First-principles data

MoSeS (space group P-3m1), arsenic replacing sulfur
functional: a hydrogen-like model (on r2SCAN+rVV10's band mass)
remark: a hydrogen-like estimate
acceptor charge transition level referenced to the VBM: 0.10 eV
depth ΔE of the deepest defect level from the closer of Ec and Ev: 0.10 eV

In7V8SbO28 (space group C2)
functional: r2SCAN+U
remark: the magnetic order is undecided
maximum atomic magnetic moment μ_max: 1.34 Bohr magnetons
magnetization: 0.00 T
min(E_non-FM) − EFM: -5 meV per magnetic atom

MgIn2Se2S2 (space group R-3m)
functional: DD-r2SCANH with spin-orbit coupling
Eg^dir − Eg (DD-r2SCANH): 0.00 eV

Li2CuW2O8 (space group P-1)
functional: r2SCAN+U
cell volume per atom: 11 Å3/atom
lab value: volume = 10.64 Å³/atom (diffraction)